{"compound": "Na2ZnPtO4", "space_group": "P2/c", "system": "temperature: 600, bands: hse06, doping: 19", "method": "Boltzmann transport at a constant relaxation time (r2SCAN's bands fitted to HSE06's, with spin-orbit coupling)", "CRTA Seebeck coefficient α at 600 K for 10¹⁹ cm⁻³ electron doping [μV K⁻¹]": -499, "transport effective mass at an electron density of 10¹⁹ cm⁻³ and 600 K [m_0]": 1.74, "N_v*K* (n-type, 10¹⁹ cm⁻³, 600 K)": 1.7, "peak thermoelectric power factor (PF) for electrons at 600 K with a constant relaxation time of 10 fs [μW/(cm K²)]": 21.7, "maximum n-type power factor along the best axis at 600 K (τ = 10 fs) [μW/(cm K²)]": 37.1, "peak σS² along the most favorable axis relative to σS² along the least favorable axis at equal n-type doping (600 K)": 4.0}
{"compound": "In2AlSb3", "space_group": "I-4m2", "method": "HSE06", "calculated lowest direct bandgap [eV]": 0.85}
{"compound": "Cu2NiO3", "space_group": "Pmmn", "system": "double counting: following, kelvin: 600", "method": "r2SCAN+DMFT at 600 K, paramagnetic", "DMFT gap in the paramagnetic phase [eV]": 2.7, "maximum persistent local moment μ_loc (one Cartesian component, paramagnetic DMFT) [μB]": 1.86, "maximum DMFT instantaneous local moment √⟨m_z²⟩ [μB]": 1.89}
{"compound": "Bi7O5F11", "space_group": "C2", "measured": "volume 14.85 Å³/atom (293 K, diffraction)", "method": "r2SCAN", "mean atomic volume [Å^3/atom]": 15}
{"compound": "Zr3Sn4Sb2", "space_group": "C222", "method": "r2SCAN", "formation energy [eV per atom]": -0.5}
{"compound": "HoNi2Si3", "space_group": "I4/mmm", "method": "r2SCAN, from the optical spectrum", "plasma frequency ω_p of the free electrons [eV]": 4.01}
{"compound": "SrNiSn", "space_group": "Pnma", "method": "r2SCAN", "rms electron velocity at the Fermi level [10⁵ m/s]": 3.99}
{"compound": "Pt2TlSb3", "space_group": "Pm", "method": "r2SCAN", "bulk modulus K [GPa]": 92}
{"compound": "FeSb4", "space_group": "C2/m", "system": "treated as non-magnetic", "method": "r2SCAN", "theoretical density [g/cc]": 7.18, "energy of cohesion [eV per atom]": 2.85, "total DOS at the Fermi energy [per eV per atom]": 0.127}
{"compound": "LiFeF3", "space_group": "Cmc21", "method": "r2SCAN+U", "maximum on-site magnetic moment [μB]": 3.43, "μ_0M [T]": 0.00, "min(E_non-FM) − E_FM [meV per magnetic atom]": -10}
{"compound": "Mg2TeSe", "space_group": "R3m", "method": "Boltzmann equation in r2SCAN+rVV10", "coherence fraction κ_C/(κ_P + κ_C) at room temperature from r2SCAN BTE calculations [%]": 0.51, "max-to-min anisotropy ratio of the phonon thermal conductivity at room temperature from r²SCAN BTE calculations": 1.25, "smallest eigenvalue of the κ_L tensor at room temperature (r2SCAN-BTE) [W/mK]": 10.34, "average phonon broadening relative to mode frequency at room temperature from the BTE with the r2SCAN functional [%]": 0.85, "average lattice thermal conductivity at room temperature from the Boltzmann transport equation with r2SCAN [W/mK]": 12.09}
{"compound": "HfZr3O", "space_group": "Pm-3m", "method": "r2SCAN", "current spin polarisation (positive for majority spin) [%]": 0.00, "lowest Drude plasma frequency in any crystal direction [eV]": 4.63, "intraband plasma frequency maximised over crystal directions [eV]": 4.63, "ρλ product [10⁻¹⁶ Ω m²]": 11.2, "ρ_0λ along the optimal transport axis [10⁻¹⁶ Ω m²]": 11.2, "resistivity–mean free path product along the least favorable axis [10⁻¹⁶ Ω m²]": 11.2}
{"compound": "Mg2Sn3O8", "space_group": "P63mc", "system": "temperature: 300, mass of: Mg, mass: 81.0", "method": "Boltzmann equation in r2SCAN+U, with Mg's mass set to 81", "off-diagonal fraction of the phonon thermal conductivity at room temperature in an r2SCAN+U BTE calculation with the mass of one atomic species changed [%]": 4.22, "relative contribution of four-phonon processes to the scattering of heat-carrying modes at room temperature, from the r²SCAN+U Boltzmann transport equation with the atomic mass of one element modified [%]": 3.0, "mean free path Λ_50 at which the normalised cumulative κ_lat reaches 0.5 (r²SCAN+U BTE, one element's mass modified, T = 300 K) [nm]": 71.6, "κ_L along a at room temperature (r2SCAN+U BTE, one element's mass changed) [W/mK]": 9.79, "b-axis κ_L at room temperature (r2SCAN+U, phonon BTE, one element's mass altered) [W/mK]": 9.79, "κ_ph ∥ c (300 K, phonon BTE, r2SCAN+U, mass of one atomic species changed) [W/mK]": 5.66}
{"compound": "NaIn5S8", "space_group": "R-3m", "system": "temperature: 300, grain: 50", "method": "r2SCAN+rVV10", "phonon thermal conductivity along the c axis at room temperature from r2SCAN Boltzmann transport calculations [W/mK]": 4.96, "κ_L/κ_L,bulk for 50 nm grains at room temperature (r2SCAN+vdW) [%]": 42.4}
{"compound": "Sc3GaO6", "space_group": "Ia-3", "system": "temperature: 300", "method": "HSE06", "BTE-calculated κ_latt in the direction of easiest heat flow at room temperature (DFT-HSE06) [W/mK]": 5.73, "average isotopically pure lattice thermal conductivity at room temperature (BTE, HSE06) [W/mK]": 5.79, "4ph share of the total scattering rate of heat-carrying phonons at room temperature (HSE06 phonon BTE) [%]": 3.2, "phonon mean free path at which the normalized cumulative κ_L reaches 0.5 (BTE with HSE06, T = 300 K) [nm]": 29.1, "aa component of the lattice thermal conductivity tensor at room temperature (phonon Boltzmann equation, DFT-HSE06) [W/mK]": 5.73, "b-axis lattice thermal conductivity at room temperature (HSE06, phonon BTE) [W/mK]": 5.73}
{"compound": "HgPb2Sb2", "space_group": "R-3m", "method": "r2SCAN+rVV10", "mean atomic volume [Å^3/atom]": 30}
{"compound": "HfMoN2", "space_group": "Pnma", "method": "r2SCAN", "elastic shear modulus [GPa]": 174, "Young's modulus [GPa]": 439}
{"compound": "A15 Ti3Sb", "method": "r2SCAN", "bulk modulus K [GPa]": 120}
{"compound": "ScPd3Sn", "space_group": "Cmcm", "method": "Meep, on r2SCAN", "polarization extinction ratio (PER) of the wire grid at 365 nm [dB]": 31.1, "transmission of the wire grid at 365 nm [%]": 65}
{"compound": "Hg4In3", "space_group": "P-1", "method": "Meep, on r2SCAN", "polarization extinction ratio (PER) of the wire grid at 365 nm [dB]": 23.2, "transmission of the wire grid at 365 nm [%]": 77}
{"compound": "InSnSb", "space_group": "P3m1", "method": "the Boltzmann equation for a metal (r2SCAN, scaled by Ziman's formula, with PBEsol's spin-orbit correction)", "r2SCAN Ziman electron-phonon resistivity at 77 K, SOC-corrected where applicable [micro-ohm cm]": 4.60}
{"compound": "Fe2Co3Si", "space_group": "Cmmm", "method": "r2SCAN", "elastic shear modulus [GPa]": 118, "Young's modulus [GPa]": 298}
{"compound": "Ag2Ga2TeS3", "space_group": "C2", "method": "r2SCAN", "r2SCAN-BTE phonon thermal conductivity at room temperature, maximised over all directions [W/mK]": 0.70}
{"compound": "zinc-blende ZnSe", "space_group": "F-43m", "measured": "formation enthalpy -39.9 kcal/mol", "method": "r2SCAN", "formation energy [eV per atom]": -0.9}
{"compound": "Sr2HfO4", "space_group": "P4_2/ncm", "method": "a photodiode's simulation (drift-diffusion, with HSE06's gap and AMSET on r2SCAN's bands)", "photodiode 3 dB bandwidth [GHz]": 3.19, "bandwidth-efficiency product [GHz]": 3.19, "photocurrent density at saturation [A/cm²]": 465.9, "QE at 193 nm [%]": 100}
{"compound": "double perovskite Ba2NiMoO6", "method": "r2SCAN+U with independent particles and r2SCAN+U's gap, at long wavelengths", "Δn(ω→0) in the IPA": 0.001, "long-wavelength refractive index (IPA)": 2.41}
{"compound": "CsGaS2-mC16", "space_group": "C2/c", "method": "r2SCAN", "theoretical density [g/cc]": 3.51, "formation energy ΔE_cp relative to the most competing phases [meV atom⁻¹]": 12, "energy of cohesion [eV per atom]": 3.61}
{"compound": "K3BiO3", "space_group": "P2_13", "method": "r2SCAN+rVV10", "elastic shear modulus [GPa]": 12, "Young's modulus [GPa]": 31}
{"compound": "Ba3AlAs3", "space_group": "Cmce", "method": "a model fitted to full electron-phonon transport (PBEsol, on bands fitted to HSE06's)", "n-type PF_max [μW/(cm K²)]": 4}
{"compound": "Zn3MnFe8O16", "space_group": "R3m", "system": "temperature: 300", "method": "Boltzmann equation in r2SCAN+U", "remark": "without scattering by spins", "Tr(κ_ph)/3 at room temperature from the phonon Boltzmann equation at the r2SCAN+U level [W/mK]": 17.92}
{"compound": "Ba3Rh(CN)3", "space_group": "P6_3/m", "method": "Boltzmann equation in r2SCAN", "wave-like tunneling fraction of the lattice thermal conductivity at room temperature calculated with r2SCAN [%]": 10.48, "max-to-min anisotropy ratio of the phonon thermal conductivity at room temperature from r²SCAN BTE calculations": 1.75, "smallest eigenvalue of the κ_L tensor at room temperature (r2SCAN-BTE) [W/mK]": 1.48, "mean phonon Γ/ω (r2SCAN, 300 K) [%]": 5.3, "average lattice thermal conductivity at room temperature from the Boltzmann transport equation with r2SCAN [W/mK]": 1.85}
{"compound": "LuInO3", "space_group": "Ibca", "system": "temperature: 300", "method": "HSE06", "component of the lattice thermal conductivity tensor along c at room temperature (DFT-HSE06, BTE) [W/mK]": 8.83}